DFT results

- C12H14Cl2N2O8 (P-1), under 1.5 GPa pressure: HSE06+D3 cell parameter a 5.983 angstrom, cell parameter along the b axis 6.402 angstrom, c-axis lattice parameter 9.550 angstrom, ρ 1.806 g/cm3, average nearest-neighbor distance 1.186 angstrom, d_min(H–first shell) 1.077 angstrom [expt.: C12H14Cl2N2O8 (P-1): a = 6.069, b = 6.726, c = 9.8 Å (single crystal, 120 K, single-crystal X-ray diffraction, on the paper's own axes)]
- CrO2Cl2 (P21), under 0.5 GPa pressure: HSE06+D3 cell parameter a 6.403 angstrom, cell parameter along the b axis 4.944 angstrom, c-axis lattice parameter 7.114 angstrom, ρ 2.380 g/cm3, average nearest-neighbor distance 1.766 angstrom, d_min(O–first shell) 1.550 angstrom